At the RPBE level, rock-salt niobium carbide (Fm-3m, no. 225) (at p = 3 GPa) shows a density of states within about 0.2 eV of the Fermi level of 0.373 states/eV per atom, a mean Fermi velocity of 8.002 10⁵ m/s, a Drude plasma energy (mean over directions) of 7.439 eV and a resistivity times mean free path, ρλ (mean over directions) of 7.185 10⁻¹⁶ Ω m².

According to LDA, Ga4P3As (P-4m2) has a calculated smallest direct gap of 1.256 eV.

According to PBE0@PBE, Li8TeO3 (Pm-3m, no. 221) has a calculated band gap of 3.5 eV.

At the PBEsol level, rock-salt strontium oxide (Fm-3m, no. 225) shows a shear modulus (Hill average) of 59.92 GPa, a Young's modulus (Hill average) of 148.2 GPa, an elastic constant C11 of 185.4 GPa, an elastic constant C12 of 48.13 GPa, an elastic constant C44 of 54.72 GPa and a highest zone-centre vibration of the computed cell of 308.7 cm⁻¹. Experiment gives SrO (Fm-3m) a shear modulus of 58.7 GPa, a Young's modulus of 143 GPa (cubic, polycrystal, 293 K, isotropic average from single-crystal data), a C11 of 160.1 GPa (rock salt, single crystal), a C12 of 43.5 GPa (rock salt, single crystal) and a C44 of 55.6 GPa (298 K).

At the PET-OMAD-S (machine-learned potential) level, rutile iridium oxide shows a bulk modulus of 287 GPa.

According to PET-OMAD-S (machine-learned potential), cadmium telluride ((001) biaxial strain, ε = +2%) (remark: without LO-TO splitting) has a highest zone-center phonon of 141 cm⁻¹. Experimentally, unstrained CdTe (F-43m) has a highest zone-centre phonon of 141 cm⁻¹ (Raman scattering).

According to PBEsol+D3, gallium nitride ((0001) biaxial strain, ε = -1.5%) has a calculated smallest direct gap of 1.840 eV. In experiments on unstrained GaN (P63mc), the band gap is 3.4 eV (bulk).

At the PBEsol level, TaAgCo2 (P4/mmm, no. 123) (in the TaRuCo2 lattice) shows a mean Fermi velocity of 2.805 10⁵ m/s and a largest spin moment on one atom of 0.000 μB.

At the PBEsol level, C54-titanium disilicide shows a lattice constant a of 4.762 Å, a lattice constant b of 8.182 Å, a lattice constant c of 8.496 Å, a density of 4.175 g/cm³ and a mean distance to the nearest neighbour of 2.523 Å. Experiment gives TiSi2 (Fddd) a = 4.8, b = 8.268, c = 8.552 Å (diffraction, on the paper's own axes) and a density of 4.13 g/cm³ (pycnometry).

According to r²SCAN0, fluorite cadmium fluoride has a calculated band gap of 6.4 eV. Experimentally, it has a band gap of 8.0 eV (approximate value).

According to PBEsol, B2 ScRu (Pm-3m, no. 221) ((001) biaxial strain, ε = -1%) (remark: without LO-TO splitting) has a highest zone-center phonon of 224 cm⁻¹.

According to PBEsol, delta-titanium hydride (at p = 4 GPa) (remark: without LO-TO splitting) has a highest zone-center phonon of 1344 cm⁻¹.

At the PET-OMAD-S+D3(BJ) (machine-learned potential) level, ordered Mg0.5Cd0.5S (P3m1, no. 156) (-1.5% strain applied along the [0001] axis) shows a mean lattice thermal conductivity at 300 K of 8.623 W/(m K), a lattice thermal conductivity across the c axis at 300 K of 9.540 W/(m K), a lattice thermal conductivity along the c axis at 300 K of 6.789 W/(m K) and a mean lattice thermal conductivity at 300 K with a single isotope of each element of 8.873 W/(m K).

According to LDA, calcium oxide (at p = 8 GPa) has an elastic constant C44 of 81.15 GPa, a Poisson's ratio (Hill average) of 0.249, a longitudinal speed of sound in a polycrystal of 8.873 km/s, a transverse speed of sound in a polycrystal of 5.131 km/s and an elastic Debye temperature of 733.4 K. In experiments on CaO (cubic, Fm-3m) at ambient pressure, the C44 is 80.6 GPa. In experiments on CaO (lime, Fm-3m) at ambient pressure, the transverse speed of sound is 4.812 km/s (polycrystal, 298 K, 98% dense, ultrasonic interferometry) and the Debye temperature is 654 K (polycrystal, 298 K, from elastic constants, 98% dense). In experiments on CaO (rock salt, Fm-3m) at ambient pressure, the Poisson's ratio is 0.218 (298 K, Hill average of single-crystal constants, pulse ultrasonics) and the longitudinal speed of sound is 8.155 km/s (298 K, Hill average of single-crystal constants, ultrasonic pulse).

According to mBJ, zinc selenide ((001) biaxial strain, ε = +0.75%) has a hole mass (harmonic mean over directions) of 0.397 m_e. In the lab, unstrained ZnSe (zincblende, F-43m) shows a hole mass of 0.6 m_e.

At the EAM (force field) level, niobium (+1.5% (001) biaxial strain, out-of-plane dimension fixed) shows an energy relative to the unstrained cell of 8.504 meV/atom and a mean in-plane stress, positive in tension of 4.783 GPa.